First-principles data

At the GFN1-xTB (tight binding) level, N1 Ti6 (P-31m) shows an atomic volume of 15.6 Å³/atom.
According to CAM-B3LYP, Al2 As6 B1 Ga3 (P3m1) has an atomic volume of 21.3 Å³/atom.
At the PET-OMat-S (machine-learned potential) level, cubic double perovskite strontium aluminum niobate shows an atomic volume of 12.2 Å³/atom.
According to hybrid DFT (HSE06), Mg2 Pb1 S3 (P-3m1) has an atomic volume of 20.4 Å³/atom.
At the DFT (r2SCAN) level, O1 Se3 Te1 (P1) (-1% (010) biaxial strain) shows an atomic volume of 27.4 Å³/atom.
At the DFT (PBEsol) level, Ir1 Rh1 (P4/mmm) shows an atomic volume of 13.8 Å³/atom.
At the DFT (r2SCAN) level, Al4 N1 P3 (P-4m2) shows an atomic volume of 17.4 Å³/atom.
According to r²SCAN+D3(BJ)-ATM, At4 Cs1 Fr3 (Im-3m) has an atomic volume of 53.1 Å³/atom.
According to hybrid DFT (HSE06), Cd2 Mg2 S1 Te3 (P3m1) has an atomic volume of 31.7 Å³/atom.
At the HSE06+D3(BJ) level, Br7 Ca2 I1 Sr2 (Cm) shows an atomic volume of 34.3 Å³/atom.
According to hybrid DFT (HSE06), orthorhombic perovskite yttrium indate (external pressure of 6 GPa) has an atomic volume of 12.4 Å³/atom. Experiment gives YInO3 (P63cm) at ambient pressure a volume of 13.86 Å³/atom (diffraction).
At the DFT (PBEsol) level, Hf2AlC (R-3m) shows an atomic volume of 16.3 Å³/atom.
At the PET-OMAD-S (machine-learned potential) level, Ir1 Ni1 (P4/mmm) shows an atomic volume of 12.3 Å³/atom.
At the r²SCAN+D3(BJ) level, Cl1 Lu1 O4 Sb2 (P4/mmm) (+2.4% (100) biaxial strain) shows an atomic volume of 15.5 Å³/atom.
According to rSCAN, hexagonal niobium disilicide has an atomic volume of 14.6 Å³/atom. Experimentally, it has a volume of 14.60 Å³/atom (diffraction).
At the DFT (r2SCAN) level, Al4PAs3 (R3m) (-1% biaxial strain in the (0001) plane) shows an atomic volume of 21.9 Å³/atom.